Calculations on the Ge2HfSi2Ti (100) surface (C2, no. 5) (t_film = 8.8 Å) with r2SCAN yield a calculated energy band gap of 0.00 eV. Calculations on a (001) film of Cu2Sb (about 12 Å thick) with PBE yield a calculated energy band gap of 0.00 eV. Calculations on the Cd2HgSeTe2 (11-20) surface (P3m1, no. 156) (t_film = 9.0 Å) with HSE06 yield a calculated energy band gap of 1.81 eV. With PBEsol, we obtain for a film, in (11-20) orientation, of CoCu (about 7 Å thick, with ruthenium in place of the outermost cobalt) a calculated energy band gap of 0.00 eV. Calculations on CNbW (P3m1, no. 156) with PBE yield a calculated energy band gap of 0.00 eV. Experimentally, HfTiO4 (orthorhombic, Pbcn) has an optical gap of 3.42 eV (nanostructure, nanocrystalline sputtered film, allowed indirect transition, optical transmission). With PBE, we obtain for the hafnium titanate (100) surface (I-4m2, no. 119) (t_film = 3.9 Å) a calculated energy band gap of 3.75 eV. With HSE06@PBE, we obtain for Br3Cl5Zr2 (P1, no. 1) a calculated energy band gap of 4.53 eV. As measured, Au (Fm-3m) has a band gap of 0 eV (a metal, no gap). Calculations on fcc gold with PW91+SOC yield a calculated energy band gap of 0.00 eV.